Simulation summary

With PBE+D3(BJ), we obtain for ordered In0.75Al0.25P0.25As0.75 [R3m] (+1.5% biaxial strain in the (0001) plane, other dimensions held) an electron effective mass of 0.03 m_e. With GGA-PBEsol, we obtain for Au2 Cu1 Sn1 [P-6m2] a volume of 19.4 Å³/atom. Calculations on Al1 La1 O4 Sr1 [I4mm] with GGA-PBEsol yield a theoretical band gap of 3.01 eV. With GGA-PBEsol, we obtain for Cu2 Ga1 O4 Sc1 [P-3m1] (remark: without LO-TO splitting) a highest zone-center phonon of 744 cm-1. Calculations on zinc-blende GaAs [F-43m] with GGA-PBE yield a volume of 24.0 Å³/atom. In experiments on it, the volume is 22.59 Å³/atom (diffraction). With GGA-PBE, we obtain for ZrWGa6 [C2/m] (+2% biaxial strain in the (010) plane) a volume of 16.8 Å³/atom. With GGA-PBEsol, we obtain for Ca1 O6 Pb1 Zr2 [P4/mmm] a lattice constant a of 4.116 Å, a lattice constant c of 8.242 Å, a density of 6.252 g/cm³ and a mean distance to the nearest neighbour of 2.219 Å. Calculations on O6 Ru1 Sr2 Zr1 [P4/mmm] with AM05 (remark: not the ground state; doubtful: it includes the strain energy of another functional's geometry) yield a formation energy of -2.61 eV/atom.